When Ra2PtO2 (space group I4/mmm) is calculated with DFT (r2SCAN), the shear modulus is 31 GPa and the elastic modulus (E) is 82 GPa.
When KCo2Te2 (space group Cmmm) (double counting: fixed, kelvin: 600) is calculated with PBEsol+DMFT at 600 K with a fixed double counting, paramagnetic, the m*/m_DFT from DMFT is 3.20, the DMFT Sommerfeld coefficient C_el/T per formula unit is 76.3 mJ/(mol K²), the largest long-lived local moment along one axis in paramagnetic DMFT is 1.30 Bohr magnetons and the largest DMFT instantaneous local moment m_inst along the spin quantisation axis is 1.78 Bohr magnetons.
When AgF2 (space group Cmce) is calculated with DFT (r2SCAN), the largest site-resolved magnetic moment is 0.48 Bohr magnetons, the magnetization is 0.00 T and the energetic preference for ferromagnetism over the lowest-lying alternative ordering is -67 meV per magnetic atom. In experiments on AgF2 (Pbca), the ordered moment is 0.7 μB (for Ag).
We ran hybrid DFT (HSE06) on PtMoO5 (space group P21/c) and found that its calculated lowest direct bandgap is 2.33 eV.
We ran r2SCAN+U on SrFe4O7 (space group P-31m) and found that its bulk elastic modulus is 136 GPa.
When Ag2TaSbO6 (space group P21) is calculated with r2SCAN+rVV10, the formation energy is -1.71 eV per atom.
We ran DFT (r2SCAN) on FeInO3 (space group Pna21) and found that its largest altermagnetic band splitting is 0.06 eV, its average altermagnetic spin splitting is 0.008 eV and its E(lowest non-altermagnetic order) − E(lowest altermagnetic order) is 2.8 meV per magnetic atom.
When SrIn2ZrN4 (space group R3m) is calculated with DFT (r2SCAN), the ρ is 6.39 g/cc, the energy above the lowest-energy combination of other phases is 36 meV per atom, the E_coh is 4.73 eV per atom and the DOS(E_F) is 0.02 per eV per atom.